crystal  space group  case  theory  remark  result  experiment
hafnium zirconium titanium nitride (HfZrTiN₃)  P3m1, No. 156  -  PET-OMat-S (machine-learned potential)  -  bulk modulus 244 GPa  -
intermetallic Gd₂Rh₃Al₉  Cmcm, No. 63  -  PBE+U  -  energy of formation -0.81 eV per atom  -
intermetallic PtCu₃  R-3m, No. 166  -  GGA-PBEsol  -  energy of formation -0.06 eV per atom  PtCu3 (Pm-3m): formation enthalpy = -43.19 kJ/mol, or -0.1119 eV/atom (powder, direct synthesis calorimetry)
lead cadmium iodide (PbCdI₄)  P4/mmm, No. 123  -  GGA-PBE  -  volume 39.7 Å³ per atom  -
Hf₃ZrC₃P  Pmmm, No. 47  -  LDA  -  density of states within about 0.2 eV of the Fermi level 0.229 states/eV per atom  -
strontium titanium tin oxide (Sr₂TiSnO₆)  P4/mmm, No. 123  at p = 8 GPa  GGA-PBEsol  -  volume 12.1 Å³ per atom  -
yttrium aluminum nitride (YAlN₂)  P3m1, No. 156  -  GGA-PBEsol  doubtful: it includes the strain energy of another functional's geometry  energy of formation -1.29 eV per atom  -
Mn3AgN  P-4m2  -  GGA-PBEsol  -  density of states within about 0.4 eV of the Fermi level 0.800 states/eV per atom; largest spin moment on one atom 3.165 μB  Mn3AgN (Pm-3m): ordered moment = 3.1 μB (for Mn)
tungsten molybdenum silicide (W₂MoSi₆)  C2/m, No. 12  -  GGA-PBEsol  -  energy of formation -0.49 eV per atom  -
intermetallic RbAu₄In₂  I4/mcm, No. 140  +1.6% axial strain in the [001] direction  GGA-PBE  -  uniaxial stress, positive in tension 1.507 GPa  -
α-bismuth triborate  -  (100) plane strained biaxially by +1.5%  HSE06  -  theoretical band gap 5.28 eV  unstrained BiB3O6 (C2): band gap = 4.55 eV (single crystal)
scandium gallium aluminum oxide (ScGa₂AlO₆)  Cm, No. 8  (001) plane strained biaxially by +1.5%  LDA  doubtful  hole mass (harmonic mean over directions) 1.155 m_e  -
In₃Te₂S  P-3m1, No. 164  (0001) in-plane biaxial strain of +1.5%, no out-of-plane cell relaxation  GGA-PBE  -  density of states within about 0.2 eV of the Fermi level 0.464 states/eV per atom; energy relative to the unstrained cell 3.761 meV/atom; mean in-plane stress, positive in tension 1.336 GPa  -
Pb2MnB2O6  P21/c  -  PBE+U  -  volume 13.9 Å³ per atom  -
platinum  Fm-3m, No. 225  (001) plane strained biaxially by -0.8%  MEAM (force field)  -  volume 15.0 Å³ per atom  unstrained Pt (Fm-3m): volume = 15.09 Å³/atom (diffraction)
TaMo2WAs6  Cm  -  PET-MAD-S 1.6 (machine-learned potential)  without LO-TO splitting  top optical phonon 295 cm⁻¹  -
titanium molybdenum nitride (TiMoN₂)  P-6m2, No. 187  at p = 6 GPa  GGA-PBE  -  density of states within about 0.2 eV of the Fermi level 0.342 states/eV per atom; mean Fermi velocity 2.068 10⁵ m/s  -
cadmium manganese selenide (CdMnSe₂)  R-3m, No. 166  -  MACE-MPA-0 (machine-learned potential)  -  volume 22.2 Å³ per atom  -
TaWS₂Se₂  P3m1, No. 156  (0001) in-plane biaxial strain of +1.5%, no out-of-plane cell relaxation  rVV10  doubtful: the average over energy may be far from the value at the Fermi level itself, and can even change the other way  density of states within about 0.2 eV of the Fermi level 0.474 states/eV per atom  -
CuAu-ordered In₀.₅Ga₀.₅Sb  -  -  GGA-PBE  -  density 5.351 g/cm³; mean distance to the nearest neighbour 2.754 Å; lattice constant a 4.540 Å; lattice constant c 6.444 Å; mean distance from the Sb site to its 4 nearest neighbours 2.785 Å  -
niobium nitride  Fm-3m, No. 225  -  MS2  -  volume 10.6 Å³ per atom  volume = 10.47 Å³/atom (diffraction)
BST50  P4mm, No. 99  -  WC  -  volume 12.3 Å³ per atom  -
body-centered cubic silver phosphate  -  -  HSEsol  -  theoretical smallest direct gap 1.817 eV  -
intermetallic AgCuAl  I4mm, No. 107  at p = 16 GPa  LAK  -  density of states within about 0.2 eV of the Fermi level 0.188 states/eV per atom; mean Fermi velocity 12.05 10⁵ m/s  -